Calculated properties

r2SCAN run on Li5Sr2Pd5 (Pmmm), S at an interstitial site (remark: with one Pd atom pushed out of its site, with the framework broken) finished: binding energy of an extra sulfur atom to the host lattice = 1.89 eV
QSGW with the vertex run on SnNbO4 (Cm) finished: fundamental gap from vertex-corrected quasiparticle self-consistent GW = 2.75 eV, lowest direct QP bandgap (QSGW incl. vertex correction) = 3.18 eV
HSE06 run on CsCl-type strontium monotelluride (Pm-3m) finished: calculated electronic band gap = 1.06 eV [expt.: SrTe (Fm-3m): smallest direct gap = 3.6 eV (optical spectroscopy)]
HSE06+D3 run on Zn2C8O8N12H20BrCl3 (P1) finished: calculated electronic band gap = 5.97 eV
an optimally tuned hybrid with spin-orbit coupling run on TlLuTe2 (R-3m) finished: calculated electronic band gap = 0.97 eV
r2SCAN run on Mo16FeNi31 (Fmm2) finished: modulus of rigidity = 99 GPa, Young's modulus = 262 GPa
r2SCAN+rVV10 run on K2SnBi (Pbcm), (010) surface finished: work function Φ = 1.69 eV
r2SCAN run on Np2NiIr3 (R-3m) finished: enthalpy of formation = -0.69 eV per atom
r2SCANh run on spinel Y2ZnS4 finished: atomic volume = 23.6 Å³/atom
r2SCAN run on GdNiGa3Ge (I4/mmm), (001) surface finished: E_surf = 1.10 J/m2
r2SCAN+D4 run on Ge3Te4 (R-3m), (01-18) surface finished: work function Φ = 4.56 eV
HSE06 run on BaTe4O9 (C2/c) finished: net magnetization = 0.00 Bohr magnetons per atom
r2SCAN run on Sr3Pt2Zn3 (Cmcm) finished: enthalpy of formation = -0.64 eV per atom
G0W0 from r2SCAN (with r2SCAN's spin-orbit coupling added) run on Cd4ZnS5 (R3m) finished: calculated Eg^dir (G0W0+SOC) = 2.45 eV, calculated minimum direct gap minus fundamental gap from G0W0 with spin-orbit coupling = 0.00 eV
r2SCAN run on Na2TiF5 (P21/c) finished: bulk modulus B = 46 GPa
r2SCAN run on GdAuGa2 (Cmcm), neutral vacant Au site finished: change in net magnetic moment per vacancy = 0.18 μ_B
RPBE run on Pd4Au3Al (I4/mmm), (114) surface (remark: on (114), next to Al and Pd) finished: ΔE‡(O2* dissociation, RPBE) = 0.171 eV
r2SCAN run on Rh3InSnSe2 (R-3m) finished: ion-clamped dielectric constant (r²SCAN) = 33.75
r2SCAN run on Pt15IrSe16 (Fmmm) finished: maximum magnetic moment on an individual atom = 0.56 μ_B, magnetization = 0.00 T, energy gain of the FM state over the most stable alternative spin configuration = -1 meV per magnetic atom
r2SCAN+rVV10 run on Zr3Al2 (P42/mnm) finished: atomic volume = 20.3 Å³/atom
an optimally tuned hybrid (PBE-based, with a spin-orbit correction) run on BeGeN2 (Pna21) finished: offset of the lowest direct gap above the band gap, calculated with the optimally tuned hybrid = 0.00 eV
the study of adsorption in HSE06 (starting from r2SCAN's structures) run on YCu4Ag (F-43m), (111) surface finished: hybrid-DFT (HSE06) adsorption energy for *S = -2.819 eV
HSE06 with spin-orbit coupling where it matters, averaged at 300 K, over all directions run on kurgantaite SrCaB5O9Cl·H2O finished: average hole effective mass (HSE06) = 4.16 m_e
r2SCAN+U, scaled to measurement run on MgAl2SiN4 (I-42m) finished: Mn²⁺ emission energy (r2SCAN+U) = 2.12 eV